Calculated properties

PET-OMat-S (machine-learned potential) run on Sr₂ZrMnO₆ (P4/mmm) (remark: not the ground state) finished: elastic stiffness coefficient c44 = 83.55 GPa
SevenNet-0 (machine-learned potential) run on Zr2MoN3 (P-3m1) finished: elastic stiffness coefficient c44 = 74.35 GPa, Poisson's ratio ν_H in the Hill approximation = 0.430, longitudinal sound speed in the polycrystalline material = 6.433 km/s, shear sound speed (polycrystalline) = 2.259 km/s, θ_D from elastic constants = 338.4 K
PBE run on wurtzite InN (P63mc) finished: elastic stiffness coefficient c44 = 46.34 GPa, Poisson's ratio ν_H in the Hill approximation = 0.311, Vickers hardness (empirical model) = 7.914 GPa, longitudinal sound speed in the polycrystalline material = 5.363 km/s, shear sound speed (polycrystalline) = 2.808 km/s, θ_D from elastic constants = 370.4 K; vs measured: Vickers hardness = 11.2 GPa, Debye temperature = 660 K (calorimetric, fit over narrow temperature range, heat capacity Debye fit); InN (P63mc): C44 = 55 GPa (film, grazing-incidence inelastic x-ray scattering)
MACE-MPA-0 (machine-learned potential) run on Mo₂Zr₂TiN₅ (R3̄m) finished: elastic stiffness coefficient c44 = 143.4 GPa, Poisson's ratio ν_H in the Hill approximation = 0.335, longitudinal sound speed in the polycrystalline material = 7.033 km/s, shear sound speed (polycrystalline) = 3.506 km/s, θ_D from elastic constants = 525.7 K
MACE-MPA-0 (machine-learned potential) run on HfNb₃C₂N₂ (P6̄m2) finished: elastic stiffness coefficient c44 = 129.4 GPa
r²SCAN+D3(BJ) run on BiSb₇ (R3m) finished: elastic stiffness coefficient c44 = 31.95 GPa, Poisson's ratio ν_H in the Hill approximation = 0.232, longitudinal sound speed in the polycrystalline material = 3.223 km/s, shear sound speed (polycrystalline) = 1.904 km/s, θ_D from elastic constants = 199.1 K
MACE-MPA-0 (machine-learned potential) run on TiSiO₄ (P3̄m1) finished: elastic stiffness coefficient c44 = 18.06 GPa, Poisson's ratio ν_H in the Hill approximation = 0.386, longitudinal sound speed in the polycrystalline material = 8.817 km/s, shear sound speed (polycrystalline) = 3.799 km/s, θ_D from elastic constants = 466.4 K
PET-OMat-S (machine-learned potential) run on MnPdTi₂O₆ (R3) finished: elastic stiffness coefficient c44 = 54.75 GPa, Poisson's ratio ν_H in the Hill approximation = 0.333, longitudinal sound speed in the polycrystalline material = 6.828 km/s, shear sound speed (polycrystalline) = 3.414 km/s, θ_D from elastic constants = 506.5 K
MACE-MPA-0 (machine-learned potential) run on FeAg (P4/mmm), in the FePt lattice finished: elastic stiffness coefficient c44 = 110.4 GPa
r²SCAN+rVV10 run on B2 RuAl (Pm-3m) finished: elastic stiffness coefficient c44 = 140.8 GPa, Poisson's ratio ν_H in the Hill approximation = 0.275, longitudinal sound speed in the polycrystalline material = 6.963 km/s, shear sound speed (polycrystalline) = 3.877 km/s, θ_D from elastic constants = 543.6 K; vs measured: Poisson's ratio = 0.28 (polycrystal, experimental column of Table 8)
PET-OMat-S (machine-learned potential) run on MnFe₄Pd₂Ni₃ (P4mm) finished: elastic stiffness coefficient c44 = 109.2 GPa, Poisson's ratio ν_H in the Hill approximation = 0.303, longitudinal sound speed in the polycrystalline material = 5.593 km/s, shear sound speed (polycrystalline) = 2.973 km/s, θ_D from elastic constants = 428.0 K
PBE+D3(BJ) run on GeSSe (P3m1) finished: elastic stiffness coefficient c44 = 11.35 GPa